Computed values

compound	space group	system	functional	calculated band-gap energy [eV]	observed
stannite-type CZTS	-	+0.75% uniaxial strain along [110]	HSE06	1.3	-
Pd2TeSeO6	Cm	+2% uniaxial strain along [010]	HSE06	2.6	-
La$_{6}$InPb$_{2}$	No. 189	-	PBEsol	0.0	-
InB$_{3}$N$_{3}$P	No. 38	at 2 GPa	HSE06	0.0	-
LaMnSbO$_{6}$	No. 149	-	HSE06	4.1	-
Cu$_{2}$InAlO$_{4}$	No. 10	-	PBEsol	1.1	-
C$_{4}$H$_{3}$BrN$_{2}$	No. 14	-	MS-B86bl	3.5	-
V2TiS4Se2	P3m1	on the lattice of V2CrS4Se2	rMS-RPBEl	0.0	-
ordered GeS$_{0.5}$Se$_{0.5}$	No. 26	-	GLLB-SC	1.7	GeS0.5Se0.5 (alloy, Pnma): band gap 1.28 eV (optical absorption)
fluorite-type silica	-	-	DD-PBE0	4.4	SiO2 (phase not stated): band gap 8.8 eV (approximate value)
Bi$_{7}$SbSe$_{12}$	No. 6	-	HSE12	1.7	-
tetracyanoethylene	No. 14	at 4 GPa	HSE06+D3	2.8	-
B2 CoGa	Pm-3m	+1.5% biaxial strain in the (111) plane	WC	0.0	-
GaVO4	C2/m	-	optB88-vdW	2.3	-
ε-Ag$_{3}$Sn	-	+3% shear strain between [010] and [001]	r2SCAN+D3(BJ)-ATM	0.0	unstrained Ag3Sn (Pmmn): band gap 0 eV (a metal, no gap)
COSe	R3m	at 4 GPa	rev-vdW-DF2	3.2	-
CaMgPH	No. 166	-	LDA	1.0	-
HfTiNi$_{2}$Si$_{2}$	No. 160	-	HSE06	1.0	-
SnGe2	P6222	-	PBEsol	0.0	-
ordered In$_{0.75}$Ga$_{0.25}$N	No. 166	at 7.5 GPa	SCAN0	2.7	-
CuAu-ordered copper gallium sulfide	-	-	PBEsol	0.4	CuGaS2 (chalcopyrite, I-42d): band gap 2.4 eV
Cd$_{2}$Zn$_{3}$S$_{2}$Te$_{3}$	No. 160	-1% biaxial strain in the (0001) plane	HSE06	0.9	-
Y$_{3}$ScO$_{6}$	No. 148	+2.25% biaxial strain in the (10-10) plane, other dimensions held	DD-r2SCANH	6.9	-
MgAg$_{2}$TeSe$_{4}$	No. 10	-	WC	0.0	-